Simulation summary

compound  space group  case  measured  theory  remark  result
tetragonal TiTa4Re5  P4/mmm, no. 123  -  -  LAK  -  DOS within ~0.2 eV of EF 0.438 states/eV per atom
NiCo2  Fd-3m  on the lattice of RhCo2  -  BEEF-vdW  -  elastic stiffness c44 68.94 GPa; maximum spin magnetic moment on a single atom 1.801 Bohr magnetons; Poisson's ratio νH in the Hill approximation 0.298; longitudinal wave velocity of the polycrystalline aggregate 5.149 km s⁻¹; transverse sound velocity vt of the polycrystalline aggregate 2.760 km s⁻¹; ΘD (elastic) 396.4 K
orthorhombic Cu2InAlSe4  Aem2, no. 39  -  -  DFT (PBEsol)  -  V/N 22.8 Å³ per atom
NbMoTe4  -  sheet  -  DFT (PBEsol)  -  DOS within ~0.2 eV of EF 0.774 states/eV per atom
MnAl12  Im-3  +1.5% uniaxial strain along [111]  -  DFT (r2SCAN)  -  V/N 15.8 Å³ per atom
rhombohedral PbHg3S3Te  R3m, no. 160  -  -  MACE-MPA-0 (machine-learned potential)  -  V/N 31.1 Å³ per atom
tetragonal TaNi4Al5  P4/mmm, no. 123  +1.5% biaxial strain parallel to (001)  -  DFT (PBEsol)  doubtful  E_strained − E_unstrained 3.057 meV per atom
monoclinic C2H8CdI2N4O2  P2_1/c, no. 14  -  -  SG4  -  average electron effective mass 0.76 m_e
monoclinic K6H4ClF  C2/m, no. 12  -  -  DFT (r2SCAN)  doubtful  harmonic mean of the directional hole effective masses 3.284 m_e
BaSrZrTaO6  P4/nmm  -  -  DFT (r2SCAN)  -  mass per unit volume 7.048 g/cm³; average nearest-neighbor distance 2.192 Å; length of lattice vector a 5.823 Å; lattice parameter c 8.241 Å
CaPtSi3  Cmmm  -  -  PET-OMat-S (machine-learned potential)  -  lowest Γ-point phonon frequency excluding acoustic modes (imaginary reported as negative) -122.8 cm-1
TiMo  C2/m  -  -  PET-OMAD-S (machine-learned potential)  -  shear modulus (VRH average) 48.62 GPa; VRH Young's modulus 132.8 GPa; Poisson's ratio νH in the Hill approximation 0.366; longitudinal wave velocity of the polycrystalline aggregate 5.457 km s⁻¹; transverse sound velocity vt of the polycrystalline aggregate 2.510 km s⁻¹; ΘD (elastic) 337.9 K
Rb2TeBr2Cl2I2  C2/m  -4.5% uniaxial strain along [010]  -  MN12-SX  doubtful  average electron effective mass 0.49 m_e
tetragonal Zr2MoGe2  P4/mbm, no. 127  at the lattice parameters of Ti2MoGe2  -  DFT (r2SCAN)  -  calculated VBM–CBM gap 0.00 eV
tetragonal TiNb2WCo2  I4mm, no. 107  +3% biaxial strain parallel to (001)  -  DFT (r2SCAN)  -  length of lattice vector a 4.572 Å; lattice parameter c 17.54 Å; mass per unit volume 9.701 g/cm³; average nearest-neighbor distance 2.690 Å; shortest Ti nearest-neighbour distance 2.648 Å; longest Ti–neighbour distance in the first coordination sphere 3.233 Å
MgCdHg2Te4  Pmm2  -  -  hybrid DFT (HSE06)  -  V/N 34.9 Å³ per atom
hexagonal iridium monosilicide  P6_3/mmc, no. 194  -  -  optB88-vdW  -  DOS within ~0.2 eV of EF 0.353 states/eV per atom; mean Fermi velocity ⟨vF⟩ 8.210 10⁵ m/s; shear modulus (VRH average) 73.05 GPa; VRH Young's modulus 196.5 GPa; elastic stiffness c11 259.3 GPa; elastic stiffness c12 194.8 GPa
tetragonal TaTiCo2  P4/mmm, no. 123  uniaxial strain ∥ [001]: -1.5%  -  HLE17  -  DOS within ~0.2 eV of EF 1.435 states/eV per atom; mean Fermi velocity ⟨vF⟩ 2.985 10⁵ m/s
Ag2InGaGeO6  C2  -  -  DFT (r2SCAN)  -  V/N 13.6 Å³ per atom
tetragonal Pb2SeS  P4/mmm, no. 123  -  PbS0.5Se0.5 (alloy, Fm-3m): band gap 0.33 eV (300 K)  CAM-B3LYP  -  calculated VBM–CBM gap 3.17 eV
χ-WCo3  -  -  -  MS1  -  net spin moment 0.45 Bohr magnetons per atom
rhombohedral Ta4Mo3  R3m, no. 160  -  -  PET-OMAD-S (machine-learned potential)  -  B0 212 GPa
orthorhombic Ta3V3N10  Amm2, no. 38  +1% biaxial strain parallel to (001)  -  DFT (r2SCAN)  doubtful  average electron effective mass 0.78 m_e
V2TeSe6  C2/m  -  -  r2SCAN+rVV10  -  average of the 6 shortest interatomic distances from the V site 2.533 Å
hexagonal VPd3  P6_3/mmc, no. 194  -  -  DFT (PBEsol)  without LO-TO splitting  ω_max(Γ) 246 cm-1
rhombohedral ZrNb3Os  R3m, no. 160  -  -  hybrid DFT (HSE06)  doubtful: it includes the strain energy of another functional's geometry  ΔHf -0.21 eV atom⁻¹
rhombohedral LiLuTe2  R-3m, no. 166  -  -  r2SCAN0  -  calculated VBM–CBM gap 2.61 eV
monoclinic XeF3  P2_1/c, no. 14  -  -  r2SCAN+D3(BJ)  -  V/N 18.3 Å³ per atom
4H-germanium carbide  -  ε = -4.5% along [0001], all other strain components zero  -  hybrid DFT (HSE06)  -  calculated VBM–CBM gap 2.61 eV
La2YIn3S6  C2/m  -  -  DFT (r2SCAN)  -  B0 43 GPa
Fe5Pd  P-3m1  -  -  BLYP  doubtful: it includes the strain energy of another functional's geometry  ΔHf 0.15 eV atom⁻¹
ScInSe2O8  P-3m1  -  -  hybrid DFT (HSE06)  -  average electron effective mass 0.59 m_e